Calculated properties

Compound & Symmetry & Case & Theory & Remark & Result & experiment \\
\hline
W$_5$Mo$_4$ & No. 139 & -1% biaxial strain parallel to (100) & r²SCAN & - & lattice parameter c 3.130 Å; crystal density 15.43 g/cm3; average nearest-neighbor distance ⟨d$_{NN}$⟩ 2.724 Å; shortest bond length from Mo to its first coordination sphere 2.723 Å; maximum first-shell Mo–neighbour separation r$_{max}$ 2.727 Å; strain along the (100) plane normal 0.695 % & - \\
PdF$_3$ & No. 167 & - & r²SCAN & - & lattice parameter c 14.15 Å; crystal density 5.126 g/cm3; average nearest-neighbor distance ⟨d$_{NN}$⟩ 2.007 Å & a = 5.009, c = 14.118 Å (PdF3 type) \\
In$_4$AlPAs$_4$ & No. 160 & -1% [11-20] uniaxial strain & HSE06 & - & lattice parameter c 51.91 Å; crystal density 5.094 g/cm3; average nearest-neighbor distance ⟨d$_{NN}$⟩ 2.555 Å; shortest bond length from Al to its first coordination sphere 2.454 Å; maximum first-shell Al–neighbour separation r$_{max}$ 2.548 Å; mean lateral strain ε$_{lat}$ 0.260 % & - \\
ZrS$_2$ & No. 186 & +2% [11-20] uniaxial strain & HSE06+D3 & - & lattice parameter c 12.05 Å; crystal density 3.628 g/cm3; average nearest-neighbor distance ⟨d$_{NN}$⟩ 2.550 Å; shortest bond length from Zr to its first coordination sphere 2.550 Å; maximum first-shell Zr–neighbour separation r$_{max}$ 2.569 Å; mean lateral strain ε$_{lat}$ -0.381 % & unstrained ZrS2 (hexagonal, P-3m1): density = 3.82 g/cm³ (theoretical density) \\
Al7P2As3Sb2 & R3m & -1.5% biaxial strain in the (10-10) plane & r²SCAN & - & lattice parameter c 68.99 Å; crystal density 3.637 g/cm3; average nearest-neighbor distance ⟨d$_{NN}$⟩ 2.439 Å; shortest bond length from P to its first coordination sphere 2.351 Å; maximum first-shell P–neighbour separation r$_{max}$ 2.454 Å; strain along the (10-10) plane normal 0.977 % & - \\
CdCN$_2$ & No. 166 & +1.5% [11-20] uniaxial strain & r²SCAN & - & lattice parameter c 14.51 Å; crystal density 4.759 g/cm3; average nearest-neighbor distance ⟨d$_{NN}$⟩ 1.512 Å; shortest bond length from C to its first coordination sphere 1.228 Å; maximum first-shell C–neighbour separation r$_{max}$ 1.228 Å; mean lateral strain ε$_{lat}$ -0.424 % & unstrained CdCN2 (R-3m): a = 3.532, c = 14.555 Å (diffraction) \\
MgHgS$_2$ & No. 115 & -2% [100] uniaxial strain & r²SCAN & - & lattice parameter c 5.800 Å; crystal density 4.974 g/cm3; average nearest-neighbor distance ⟨d$_{NN}$⟩ 2.473 Å; shortest bond length from S to its first coordination sphere 2.441 Å; maximum first-shell S–neighbour separation r$_{max}$ 2.566 Å; mean lateral strain ε$_{lat}$ 0.747 % & - \\
Rh$_3$Sn & No. 139 & -3% biaxial strain parallel to (100) & r²SCAN & - & lattice parameter c 7.365 Å; crystal density 12.07 g/cm3; average nearest-neighbor distance ⟨d$_{NN}$⟩ 2.667 Å; shortest bond length from Sn to its first coordination sphere 2.662 Å; maximum first-shell Sn–neighbour separation r$_{max}$ 2.828 Å; strain along the (100) plane normal 3.439 % & - \\
Ca$_2$ZnO$_2$I$_2$ & No. 12 & - & r²SCAN & doubtful: two programs disagree under PBEsol & lattice parameter c 8.398 Å & - \\
BaSrNCl & No. 160 & - & r²SCAN & doubtful: two programs disagree under PBEsol & lattice parameter c 22.12 Å & - \\
ZrTiNbGa & No. 35 & - & r²SCAN & doubtful: two programs disagree under PBEsol & lattice parameter c 6.351 Å & - \\
Ca$_2$O$_2$Cl$_3$ & No. 12 & -2% [100] uniaxial strain & r²SCAN & doubtful: two programs disagree under PBEsol & lattice parameter c 6.159 Å; shortest bond length from O to its first coordination sphere 1.343 Å; maximum first-shell O–neighbour separation r$_{max}$ 1.343 Å & - \\
Mg$_2$CdZn$_3$O$_6$ & No. 156 & +0.8% biaxial strain parallel to (10-10) & r²SCAN & - & lattice parameter c 15.17 Å; crystal density 6.147 g/cm3; average nearest-neighbor distance ⟨d$_{NN}$⟩ 2.134 Å; shortest bond length from Zn to its first coordination sphere 2.118 Å; maximum first-shell Zn–neighbour separation r$_{max}$ 2.174 Å; strain along the (10-10) plane normal -0.647 % & - \\
hexagonal Ni$_3$Sn & - & -0.8% biaxial strain parallel to (10-10) & r²SCAN & - & lattice parameter c 4.175 Å; crystal density 9.855 g/cm3; average nearest-neighbor distance ⟨d$_{NN}$⟩ 2.526 Å; shortest bond length from Sn to its first coordination sphere 2.603 Å; maximum first-shell Sn–neighbour separation r$_{max}$ 2.633 Å; strain along the (10-10) plane normal 0.691 % & unstrained Ni3Sn (DO19 (r), P63/mmc): a = 5.286, c = 4.243 Å \\
FePd5 & P-62m & - & r²SCAN & - & lattice parameter c 4.468 Å; crystal density 11.15 g/cm3 & - \\
SrPdAg$_4$ & No. 187 & -2% biaxial strain parallel to (10-10) & r²SCAN & - & lattice parameter c 4.478 Å; crystal density 8.474 g/cm3; average nearest-neighbor distance ⟨d$_{NN}$⟩ 2.828 Å; shortest bond length from Sr to its first coordination sphere 3.202 Å; maximum first-shell Sr–neighbour separation r$_{max}$ 3.629 Å; strain along the (10-10) plane normal 2.165 % & - \\
θ-TaN & P-6m2 & +1.5% biaxial strain in the (10-10) plane & r²SCAN & - & lattice parameter c 2.928 Å; crystal density 14.70 g/cm3; average nearest-neighbor distance ⟨d$_{NN}$⟩ 2.231 Å; shortest bond length from Ta to its first coordination sphere 2.231 Å; maximum first-shell Ta–neighbour separation r$_{max}$ 2.252 Å; strain along the (10-10) plane normal -0.758 % & unstrained TaN (P-6m2): a = 2.938, c = 2.883 Å (diffraction); unstrained TaN (hexagonal): density = 14.36 g/cm³ (X-ray density) \\
Y$_6$Co$_4$NiPd & No. 139 & +2.4% [100] uniaxial strain & r²SCAN & - & lattice parameter c 20.27 Å; crystal density 6.467 g/cm3; average nearest-neighbor distance ⟨d$_{NN}$⟩ 2.912 Å; shortest bond length from Pd to its first coordination sphere 2.954 Å; maximum first-shell Pd–neighbour separation r$_{max}$ 3.012 Å; mean lateral strain ε$_{lat}$ -0.591 % & - \\
Na2Li2CaP2 & R-3m & -1.6% uniaxial strain along [1-100] & r²SCAN & - & lattice parameter c 24.64 Å; crystal density 1.988 g/cm3; average nearest-neighbor distance ⟨d$_{NN}$⟩ 2.694 Å; shortest bond length from P to its first coordination sphere 2.493 Å; maximum first-shell P–neighbour separation r$_{max}$ 2.530 Å; mean lateral strain ε$_{lat}$ 0.365 % & - \\
WGe$_2$ & No. 139 & +0.75% [100] uniaxial strain & r²SCAN & - & lattice parameter c 8.171 Å; crystal density 12.05 g/cm3; average nearest-neighbor distance ⟨d$_{NN}$⟩ 2.669 Å; shortest bond length from Ge to its first coordination sphere 2.652 Å; maximum first-shell Ge–neighbour separation r$_{max}$ 2.759 Å; mean lateral strain ε$_{lat}$ -0.168 % & WGe2 (β, MoSi2 type, I4/mmm): a = 3.32, c = 8.192 Å (synthesised at high pressure); unstrained WGe2 (MoSi2 type, I4/mmm): density = 12.1 g/cm³ (X-ray density, Ge-rich limit of homogeneity range, X-ray powder diffraction) \\
rutile-type WO$_2$ & - & -0.5% biaxial strain parallel to (100) & r²SCAN & - & lattice parameter c 2.659 Å; crystal density 10.92 g/cm3; average nearest-neighbor distance ⟨d$_{NN}$⟩ 1.964 Å; shortest bond length from W to its first coordination sphere 1.964 Å; maximum first-shell W–neighbour separation r$_{max}$ 2.041 Å; strain along the (100) plane normal 0.546 % & unstrained WO2 (monoclinic, P21/c): density = 10.8 g/cm³ (298 K) \\
Lu$_2$BiSbO$_6$ & No. 146 & - & r²SCAN & doubtful: two programs disagree under PBEsol & lattice parameter c 15.57 Å; average distance d$_{avg}$ from Sb to the 6 nearest atoms 2.578 Å & - \\
Au$_3$Hg$_2$ & No. 139 & - & r²SCAN & doubtful & lattice parameter c 20.58 Å & - \\
BaSrPtSi & R3m & - & r²SCAN & doubtful: two programs disagree under PBEsol & lattice parameter c 25.90 Å & - \\
DyIrSi$_3$ & No. 107 & -2% [100] uniaxial strain & GGA-PBEsol & - & lattice parameter c 9.863 Å; crystal density 8.773 g/cm3; average nearest-neighbor distance ⟨d$_{NN}$⟩ 2.468 Å; shortest bond length from Ir to its first coordination sphere 2.320 Å; maximum first-shell Ir–neighbour separation r$_{max}$ 2.355 Å; mean lateral strain ε$_{lat}$ 0.552 % & - \\
InGa$_5$Sb$_6$ & No. 156 & -2% biaxial strain parallel to (10-10) & r²SCAN & - & lattice parameter c 21.24 Å; crystal density 5.688 g/cm3; average nearest-neighbor distance ⟨d$_{NN}$⟩ 2.641 Å; shortest bond length from In to its first coordination sphere 2.740 Å; maximum first-shell In–neighbour separation r$_{max}$ 2.786 Å; strain along the (10-10) plane normal 1.312 % & - \\
Be$_2$Mg$_2$Se$_3$Te & No. 160 & -2% [1-100] uniaxial strain & r²SCAN & - & lattice parameter c 40.44 Å; crystal density 3.901 g/cm3; average nearest-neighbor distance ⟨d$_{NN}$⟩ 2.367 Å; shortest bond length from Te to its first coordination sphere 2.666 Å; maximum first-shell Te–neighbour separation r$_{max}$ 2.742 Å; mean lateral strain ε$_{lat}$ 0.537 % & - \\
α-Sr2VO4 & I4/mmm & +0.8% biaxial strain in the (100) plane & r²SCAN & - & lattice parameter c 12.81 Å; crystal density 5.214 g/cm3; average nearest-neighbor distance ⟨d$_{NN}$⟩ 2.106 Å; shortest bond length from Sr to its first coordination sphere 2.517 Å; maximum first-shell Sr–neighbour separation r$_{max}$ 2.690 Å; strain along the (100) plane normal -0.520 % & unstrained Sr2VO4 (I4/mmm): a = 3.827, c = 12.548 Å (powder, 20 K, high-resolution synchrotron XRD) \\
AgSnF$_6$ & No. 2 & -1.5% biaxial strain parallel to (001) & r²SCAN & - & lattice parameter c 5.701 Å; crystal density 4.918 g/cm3; average nearest-neighbor distance ⟨d$_{NN}$⟩ 1.990 Å; shortest bond length from Sn to its first coordination sphere 1.934 Å; maximum first-shell Sn–neighbour separation r$_{max}$ 2.002 Å; strain along the (001) plane normal 1.199 % & AgSnF6 (P-1): a = 5.204, b = 5.253, c = 5.632 Å (powder, on the paper's own axes) \\
Hf$_2$S & No. 194 & +1.2% biaxial strain parallel to (10-10) & r²SCAN & - & lattice parameter c 11.88 Å; crystal density 10.96 g/cm3; average nearest-neighbor distance ⟨d$_{NN}$⟩ 2.637 Å; shortest bond length from Hf to its first coordination sphere 2.637 Å; maximum first-shell Hf–neighbour separation r$_{max}$ 2.649 Å; strain along the (10-10) plane normal -0.998 % & unstrained Hf2S (P63/mmc): density = 11 g/cm³ (x-ray); unstrained Hf2S (hexagonal, P63/mmc): a = 3.374, c = 11.788 Å \\
10H-ZnS & P63mc & +0.75% biaxial strain in the (11-20) plane & r²SCAN & - & lattice parameter c 31.37 Å; crystal density 4.097 g/cm3; average nearest-neighbor distance ⟨d$_{NN}$⟩ 2.338 Å; shortest bond length from S to its first coordination sphere 2.338 Å; maximum first-shell S–neighbour separation r$_{max}$ 2.348 Å; strain along the (11-20) plane normal -0.584 % & unstrained ZnS (wurtzite 10H, P63mc): a = 3.824, c = 31.2 Å; unstrained ZnS (α, wurtzite, P63mc): density = 4.08 g/cm³ \\
Mg$_2$ZnN$_2$ & No. 139 & +1% [100] uniaxial strain & r²SCAN & - & lattice parameter c 12.14 Å; crystal density 3.950 g/cm3; average nearest-neighbor distance ⟨d$_{NN}$⟩ 1.957 Å; shortest bond length from Zn to its first coordination sphere 1.832 Å; maximum first-shell Zn–neighbour separation r$_{max}$ 1.832 Å; mean lateral strain ε$_{lat}$ -0.077 % & - \\